{"formula": "orthorhombic V3TiO8(010) surface", "sg": "Immm", "case": "9.7 Å thick layer", "xc": "DFT-HSE06", "largest single-site spin moment (m_max) [μ_B]": 1.429}
{"formula": "tetragonal PbLi4Se2I2", "sg": "P4/mmm", "case": "sulfur dopant on an iodine site (8-fold site), 1/8 substitution", "xc": "DFT-PBE", "largest single-site spin moment (m_max) [μ_B]": 0.060}
{"formula": "γ-sodium ferrite", "measured": "NaFeO2 (β, Pna21): ordered moment = 4.2 μB (for Fe, 290 K)", "xc": "DFT-r2SCAN", "largest single-site spin moment (m_max) [μ_B]": 3.811}
{"formula": "KCrSb2S7", "sg": "C2", "xc": "DFT-PBE", "largest single-site spin moment (m_max) [μ_B]": 2.564}
{"formula": "cubic FeCo2Si", "sg": "Fm-3m", "measured": "ordered moment = 2.6 μB (L2_1 full Heusler, for Fe, 300 K, XMCD at L2)", "xc": "DFT-PBE", "largest single-site spin moment (m_max) [μ_B]": 2.822}
{"formula": "monoclinic FeMnCl4", "sg": "C2/m", "xc": "rev-vdW-DF2+U", "largest single-site spin moment (m_max) [μ_B]": 4.611}
{"formula": "reidite (zirconium silicate)", "sg": "I41/a", "case": "neutral vacant zirconium site, 24 atoms per supercell", "xc": "DFT-r2SCAN", "remark": "doubtful", "largest single-site spin moment (m_max) [μ_B]": 0.860}
{"formula": "monoclinic CoFeNa2F6", "sg": "C2/m", "xc": "PW91", "largest single-site spin moment (m_max) [μ_B]": 3.672}
{"formula": "molysite (ferric chloride)", "measured": "ordered moment = 4.3 μB (for Fe, 4.2 K)", "xc": "rVV10", "remark": "not the ground state", "largest single-site spin moment (m_max) [μ_B]": 3.811}
{"formula": "Co2NiCl5Br", "sg": "Cm", "xc": "rev-vdW-DF2", "largest single-site spin moment (m_max) [μ_B]": 2.464, "formation energy referenced to the Cm phases of Ni3Cl5Br and Co3Cl5Br [meV per atom]": 1.796}
{"formula": "β-TiCl3", "sg": "P63/mcm", "xc": "r²SCAN+rVV10", "largest single-site spin moment (m_max) [μ_B]": 0.096}
{"formula": "CdCl2-type nickel chloride", "measured": "ordered moment = 2.11 μB (for Ni)", "xc": "WC", "largest single-site spin moment (m_max) [μ_B]": 1.457}
{"formula": "trigonal MnCdTe2(11-20) surface", "sg": "P-3m1", "case": "4.1 Å thick layer", "xc": "DFT (LDA)", "largest single-site spin moment (m_max) [μ_B]": 4.208}
{"formula": "cubic MoOS", "sg": "F-43m", "xc": "DFT-HSE06", "largest single-site spin moment (m_max) [μ_B]": 1.885}
{"formula": "rhombohedral manganese sulfide", "sg": "R-3m", "measured": "MnS (α, Fm-3m): ordered moment = 5 μB (for Mn, 4.2 K)", "xc": "DFT-PBEsol", "largest single-site spin moment (m_max) [μ_B]": 3.938}
{"formula": "monoclinic FeKSe2(001) surface", "sg": "C2/c", "case": "5.2 Å thick layer", "xc": "DFT-PBE", "remark": "not the ground state", "largest single-site spin moment (m_max) [μ_B]": 2.442}
{"formula": "CoBr2", "case": "sheet", "xc": "DFT-PBEsol", "largest single-site spin moment (m_max) [μ_B]": 2.373}
{"formula": "frankdicksonite (barium fluoride)", "case": "neutral vacant barium site, 24 atoms per supercell", "xc": "PBEsol+D3", "largest single-site spin moment (m_max) [μ_B]": 0.165}
{"formula": "tetragonal Al2MnTe4", "sg": "I-42m", "xc": "DFT-PBE", "largest single-site spin moment (m_max) [μ_B]": 4.164}
{"formula": "orthorhombic AgMn3N", "sg": "C222", "measured": "AgMn3N (Pm-3m): ordered moment = 3.1 μB (powder, for Mn, 4.2 K, neutron diffraction)", "xc": "HSE03", "largest single-site spin moment (m_max) [μ_B]": 3.349}
{"formula": "rokühnite (H4FeO2Cl2)", "xc": "DFT-PBE", "largest single-site spin moment (m_max) [μ_B]": 3.568}
{"formula": "K4IrO4", "sg": "I4/m", "case": "(100) surface, 7.8 Å film", "xc": "DFT-PBEsol", "largest single-site spin moment (m_max) [μ_B]": 1.076}
{"formula": "triclinic CuLiPO4", "sg": "P-1", "xc": "PBEsol+D3", "remark": "doubtful: the moment doesn't fit the electron count, so bands are partly filled on this k-mesh", "largest single-site spin moment (m_max) [μ_B]": 0.574}
{"formula": "rock-salt CsCl", "sg": "Fm-3m", "case": "neutral Cs vacancy, 32-atom cell", "xc": "mBJ", "largest single-site spin moment (m_max) [μ_B]": 0.142}
{"formula": "tetragonal ZnMnS2", "sg": "P4/mmm", "xc": "DFT-HSE06", "largest single-site spin moment (m_max) [μ_B]": 4.327}
{"formula": "Sr2FeO3Cl", "sg": "P4/nmm", "measured": "ordered moment = 3.929 μB (for Fe, 4 K, neutron powder diffraction)", "xc": "SCAN", "largest single-site spin moment (m_max) [μ_B]": 3.936}
{"formula": "monoclinic potassium chromite", "sg": "C2/m", "xc": "DFT-PBE", "largest single-site spin moment (m_max) [μ_B]": 2.389}
{"formula": "orthorhombic tantalum pentoxide", "sg": "Cmmm", "case": "molybdenum dopant on a tantalum site, 1/8 substitution", "xc": "DFT-r2SCAN", "remark": "doubtful: differences from other cells or methods may come from unequal k-meshes, smearings or other settings", "largest single-site spin moment (m_max) [μ_B]": 0.420}
{"formula": "rhombohedral yttrium orthoaluminate", "sg": "R-3c", "case": "nitrogen dopant on an oxygen site, 16.7% N-doped", "xc": "DFT-r2SCAN", "remark": "doubtful", "largest single-site spin moment (m_max) [μ_B]": 0.525}
{"formula": "rhombohedral chromium(III) chloride", "case": "two-dimensional structure, 1 ML", "xc": "rev-vdW-DF2", "largest single-site spin moment (m_max) [μ_B]": 2.843}
{"formula": "rhombohedral AlFeLa2O6(11-20) surface", "sg": "R-3", "case": "11.1 Å thick layer", "xc": "DFT-PBE", "remark": "not the ground state", "largest single-site spin moment (m_max) [μ_B]": 3.746}
{"formula": "Sc4AlN5", "sg": "C2/m", "case": "neutral Sc vacancy (site 1 of 2), 30-atom cell", "xc": "DFT-PBE", "largest single-site spin moment (m_max) [μ_B]": 0.119}